Calculated properties

GeClBr in Pnma, orthorhombic (fixed GeClI cell) was studied in HSE06, where its calculated smallest direct gap equals 3.477 eV.

Sr$_{2}$SiO$_{4}$ in I4/mmm, tetragonal (fixed Ca$_{2}$SiO$_{4}$ cell) was studied in HSE06, where its calculated smallest direct gap equals 6.115 eV.

Within HSE06, CaMg$_{2}$Bi$_{2}$ in P-3m1, trigonal ((0001)-plane biaxial strain: +1.5%) is found to have a calculated smallest direct gap of 0.854 eV.

Within vdW-DF3-opt1, CsMg$_{4}$Bi$_{3}$ in P4/mmm, tetragonal is found to have a calculated smallest direct gap of 0.668 eV.

Within LDA, LaGaF$_{6}$ in R-3, rhombohedral is found to have a calculated smallest direct gap of 6.579 eV.

MgSiO$_{3}$ in C2/m, monoclinic ((001)-plane biaxial strain: +0.8%) was studied in PBEsol, where its calculated smallest direct gap equals 4.664 eV. Experiment gives unstrained MgSiO3 (enstatite, Pbca) a band gap of 8.8 eV (300 K, normal-incidence specular reflectance).

Within r²SCAN, In2GaSb3 in Cmc21 (remark: doubtful: the gap is so narrow that the bands may be crossed or inverted) is found to have a calculated smallest direct gap of 0.022 eV.

chalcopyrite CuBSe2 in I-42d (-1.5% uniaxial strain along [001]) was studied in TASK, where its calculated smallest direct gap equals 2.016 eV.

BaSr$_{2}$Hf$_{3}$O$_{9}$ in P4/mmm, tetragonal was studied in HSE06, where its calculated smallest direct gap equals 5.545 eV.

YScN2 in P3m1 was studied in HSE06, where its calculated smallest direct gap equals 1.694 eV.

Within HSE06, Ag$_{2}$CdGeTe$_{4}$ in I-42m, tetragonal is found to have a calculated smallest direct gap of 0.530 eV.

SnCl2 in C2/m was studied in HISS, where its calculated smallest direct gap equals 3.508 eV. In experiments on SnCl2 (Pnma), the band gap is 3.9 eV.

LaPtSb in F-43m, cubic was studied in r²SCAN, where its calculated smallest direct gap equals 0.311 eV.

NaSr2LaSe4 in P2/m (-1.5% biaxial strain in the (001) plane) was studied in M06-SX, where its calculated smallest direct gap equals 2.406 eV.

Within HSE06, CaHgO2 in R-3m (+4.5% uniaxial strain along [11-20], other dimensions held) is found to have a calculated smallest direct gap of 4.331 eV, an energy relative to the unstrained cell of 9.008 meV/atom and a uniaxial stress, positive in tension of 3.823 GPa.

Within HISS+SOC, CaAl2Te4 in P4/nbm is found to have a calculated smallest direct gap of 2.127 eV.

Within PBEsol, Ba$_{2}$Sr$_{2}$As$_{2}$O in I4/mmm, tetragonal is found to have a calculated smallest direct gap of 0.484 eV.

CsCdTlCl$_{6}$ in P312, trigonal ((0001)-plane biaxial strain: +1.5%) was studied in r2SCAN50+SOC, where its calculated smallest direct gap equals 6.468 eV.

Within DSH, AlAg$_{2}$InO$_{4}$ in P-3m1, trigonal (fixed ScAg$_{2}$InO$_{4}$ cell) is found to have a calculated smallest direct gap of 3.627 eV.

Within RS-DDH, hexagonal Mg$_{3}$BN$_{3}$ ((11-20)-plane biaxial strain: +0.5%) is found to have a calculated smallest direct gap of 3.242 eV.

MgS in P4$_{2}$/mnm, tetragonal (+2% biaxial strain in (110), no Poisson relaxation) was studied in r²SCAN, where its calculated smallest direct gap equals 3.875 eV.

Within WC, BSiPN$_{4}$ in R3, rhombohedral is found to have a calculated smallest direct gap of 4.511 eV.

Within HSE06, Ga$_{3}$AlN$_{4}$ in P3m1, trigonal ((0001)-plane biaxial strain: -2.4%) is found to have a calculated smallest direct gap of 3.735 eV. In experiments on Ga3AlN4 (alloy, P63mc), the band gap is 3.95 eV (film, 106 nm, 300 K, spectroscopic ellipsometry).

InAlN$_{2}$ in R3m, rhombohedral ((10-10)-plane biaxial strain: -0.8%) was studied in GW (G₀W₀@HSE06), where its calculated smallest direct gap equals 2.328 eV. In experiments on Al0.5In0.5N (alloy, wurtzite, P63mc), the optical gap is 2.56 eV (film, sputtered on sapphire, degenerate n-type 10^20-10^21 cm-3, Burstein-Moss shifted).